Simulation summary

| Compound | Space group | Case | Method | Remark | Highest phonon wavenumber at q = 0 (without LO–TO splitting) [cm⁻¹] | measured |
|---|---|---|---|---|---|---|
| anatase TiO2 | I41/amd | at 12 GPa | GGA-PBEsol | without LO-TO splitting | 662 | TiO2 (anatase, I41/amd) at ambient pressure: highest zone-centre phonon = 639 cm⁻¹ (powder, Raman) |
| trigonal Mg2HgSeTe2 | #156 | - | GGA-PBEsol | without LO-TO splitting | 268 | - |